Formula	Symmetry	measured	Method	Atomic volume [Å3/atom]
Ca3SiBr2	Immm	-	r2SCAN+rVV10	28.4
FeIrO4	I41md	-	r2SCAN+U	10.6
MgGeO3 ilmenite	-	volume 9.67 Å³/atom (diffraction)	r²SCAN	9.7
NaYS2	R-3m	volume 22.49 Å³/atom (302 K, diffraction)	r²SCAN	22.7